Calculated properties

We ran HISS on the (11-20) surface of NaCuBrI [P3m1] (4.3 Å film) and found that its calculated band gap is 4.3 eV. We ran DFT-HSE06 on the (101) surface of Sc5RhAg4 [P4/mmm] (6.5 Å film) and found that its calculated band gap is 0.0 eV. When Hf2TiSnS6Se2 [Cm] is calculated with r2SCAN-L, the calculated band gap is 0.0 eV. When the (10-10) surface of Cs4BeP2 [R-3m] (5.2 Å film) is calculated with DFT-HSE06, the calculated band gap is 0.3 eV. When the Y3Ru2Zn (110) surface [P4/mmm] (4.8 Å film) is calculated with HSEsol, the calculated band gap is 0.0 eV. When alpha-TiCu4 is calculated with WC, the calculated band gap is 0.0 eV. We ran DFT-HSE06 on Sc5As4Se [Immm] and found that its calculated band gap is 0.0 eV. We ran HSE12 on the (110) surface of SrPSe3 [P21/c] (9.2 Å film) (remark: doubtful: the gap is so narrow that the bands may be crossed or inverted) and found that its calculated band gap is 0.1 eV. When the (110) surface of TaMn4Al3 [P4/mmm] (8.5 Å film) is calculated with DFT-HSE06, the calculated band gap is 0.0 eV. We ran HISS on the RuRhCoAl (11-20) surface [P3m1] (5.4 Å film) and found that its calculated band gap is 0.0 eV. We ran BEEF-vdW on CoCu5Sn6 [R-3] and found that its calculated band gap is 0.0 eV. We ran DFT-HSE06 on the SrMgH4 (010) surface [Cmc21] (13.3 Å film) and found that its calculated band gap is 3.8 eV. We ran DFT-PBEsol on the Hf2Ni2AlSb (100) surface [I-42d] (10.5 Å film) and found that its calculated band gap is 0.0 eV. We ran DFT-r2SCAN on the (110) surface of YHfIr2 [P4/mmm] (9.1 Å film) and found that its calculated band gap is 0.0 eV. We ran DFT-PBEsol on the Sc6Sn2O (0001) surface [P-3m1] (20.4 Å film) and found that its calculated band gap is 0.0 eV. We ran HISS on a (311) slab of IrSn2 (about 8 Å thick, with Ge for the outermost Sn) and found that its calculated band gap is 0.0 eV. We ran BEEF-vdW on the tetragonal germanium phosphide (110) surface [I4mm] (7.5 Å film) and found that its calculated band gap is 0.0 eV. In the lab, bulk GeP (C2/m) shows a band gap of 0.9 eV. We ran HSEsol on Hf6CoPd2 [Amm2] and found that its calculated band gap is 0.0 eV. When HfZr3VN5 [I4mm] is calculated with HSE12s (remark: not the ground state), the calculated band gap is 0.0 eV. We ran DFT-PBEsol on In6GaB3P4As6 [C2] (remark: doubtful: it relaxed to a cell whose proportions differ from the given one's by over 8%) and found that its calculated band gap is 0.0 eV. We ran DFT-HSE06 on La3Pt2Ge2 [Immm] and found that its calculated band gap is 0.0 eV. We ran DFT-HSE06 on the HfSe (100) surface [I41md] (5.3 Å film) and found that its calculated band gap is 0.0 eV. When the MgFeF4 (001) surface [C2/c] (5.3 Å film) is calculated with r2SCAN+rVV10, the calculated band gap is 0.8 eV. We ran DFT-HSE06 on Sr3Al2Si2 [Immm] and found that its calculated band gap is 0.0 eV.